{"formula": "Ni9AuPb2", "sg": "P4/mmm", "xc": "SevenNet-l3i5 (machine-learned potential)", "formation energy [eV/atom]": 0.1}
{"formula": "HgCN2", "sg": "R-3m, rhombohedral", "xc": "DFT-r2SCAN", "volume [Å³/atom]": 14, "observed": "HgCN2 (P21/c): volume 15.25 Å³/atom (diffraction)"}
{"formula": "AgLaC", "sg": "P4/nmm, tetragonal", "xc": "MACE-MPA-0 (machine-learned potential)", "formation energy [eV/atom]": 0.4}
{"formula": "SrCuBr4", "sg": "I4/mcm", "xc": "DFT (LDA)", "net magnetic moment [μB/atom]": 0.0}
{"formula": "InGa3N3Sb", "sg": "Cm", "case": "+1.2% biaxial strain in the (001) plane", "xc": "AM05", "mean in-plane stress, positive in tension [GPa]": 0.927}
{"formula": "BiZrSr2O6", "sg": "P21/c, monoclinic", "case": "+0.75% [010] uniaxial strain", "xc": "MACE-MPA-0 (machine-learned potential)", "energy relative to the unstrained cell [meV/atom]": 0.395, "uniaxial stress, positive in tension [GPa]": 1.119}
{"formula": "tetragonal perovskite MnKF3", "sg": "I4/mcm, tetragonal", "case": "-3% [001] uniaxial strain", "xc": "PBEsol+U", "remark": "not the ground state", "net magnetic moment [μB/atom]": 1.0}
{"formula": "Sr2GeO4", "sg": "Fddd, orthorhombic", "case": "+0.8% [100] uniaxial strain", "xc": "rigid-ion Morse (force field)", "volume [Å³/atom]": 17}
{"formula": "WZr2Ge6", "sg": "C222, orthorhombic", "xc": "TM", "remark": "doubtful: the cell isn't fully relaxed", "density of states within about 0.2 eV of the Fermi level [states/eV per atom]": 0.265}
{"formula": "Au2Rh4Sc2B", "sg": "I4/mmm, tetragonal", "xc": "DFT (LDA)", "remark": "doubtful: it includes the strain energy of another functional's geometry", "formation energy [eV/atom]": -0.7}
{"formula": "NiCo3", "sg": "R-3m, rhombohedral", "case": "(0001) in-plane biaxial strain of -3%", "xc": "DFT (LDA)", "density of states within about 0.2 eV of the Fermi level [states/eV per atom]": 1.151, "mean Fermi velocity [10⁵ m/s]": 3.016, "spin polarisation near the Fermi level [%]": -55.52, "largest spin moment on one atom [μB]": 1.508}
{"formula": "AlAu6La2", "sg": "P-3m1, trigonal", "case": "-0.8% [0001] uniaxial strain", "xc": "DFT-r2SCAN", "lattice constant a [Å]": 6.384, "lattice constant c [Å]": 5.523, "density [g/cm³]": 12.66, "mean distance to the nearest neighbour [Å]": 2.729, "shortest distance from Au to its first shell of neighbours [Å]": 2.606, "longest distance from Au to its first shell of neighbours [Å]": 3.427}